crystal  symmetry  theory  volume per atom [Å³ per atom]  experiment
omeiite (OsAs2)  -  PBE0  16.8  volume = 16.82 Å³/atom (diffraction)
cubic rubidium cobalt fluoride (RbCoF3)  Pm-3m  optB86b-vdW  14.0  -